First-principles data

According to r2SCANh, Fr2RbSb in P6_3/mmc, hexagonal has a computed widest gap near the Fermi level of 0.460 eV and a computed gap between filled and empty levels of 0.460 eV. At the PBEsol level, Sn at the Mo position (Sn_Mo) in 2H-molybdenum diselenide in P6_3/mmc, hexagonal (1 in every 8 substituted) (remark: doubtful: the moment doesn't fit the electron count, so bands are partly filled on this k-mesh) shows a computed widest gap near the Fermi level of 0.207 eV and a computed gap between filled and empty levels of 0.000 eV. As measured, MoSe2 (P63/mmc) has a band gap of 1.1 eV (n-type). At the r2SCAN level, H substituting for O in zircon-type LuVO4 in I41/amd (1 in 24) (remark: doubtful) shows a computed widest gap near the Fermi level of 2.720 eV. Measurements on undoped LuVO4 (I41/amd) find a band gap of 3.76 eV (optical absorption). According to r2SCANh, a neutral vacant Ba site (Va_Ba) (8-fold site) in barium thiosilicate in P2_1/m, monoclinic (28 atoms/cell) (remark: doubtful: the moment doesn't fit the electron count, so bands are partly filled on this k-mesh) has a computed widest gap near the Fermi level of 3.634 eV, a computed gap between filled and empty levels of 0.000 eV, a net spin moment of the cell of 1 μB and a largest spin moment on one atom of 0.216 μB. According to r2SCANh, Al at the In position (Al_In) in indium(III) antimonide-I (1 in every 16 substituted) has a computed widest gap near the Fermi level of 0.598 eV and a computed gap between filled and empty levels of 0.598 eV. Experiment gives undoped InSb (sphalerite, F-43m) a band gap of 0.18 eV (at Γ). According to PBEsol, Ca2SnGeSe4 in P2/m has a computed widest gap near the Fermi level of 0.865 eV and a computed gap between filled and empty levels of 0.865 eV. According to DD-RSH-CAM, zinc-blende aluminum antimonide has a computed widest gap near the Fermi level of 1.781 eV and a computed gap between filled and empty levels of 1.781 eV. Experiment gives it a band gap of 1.6 eV. According to LDA, a neutral Pt vacancy in K2PtTe2 in C2/m (35-atom cell) has a computed widest gap near the Fermi level of 0.539 eV and a computed gap between filled and empty levels of 0.135 eV.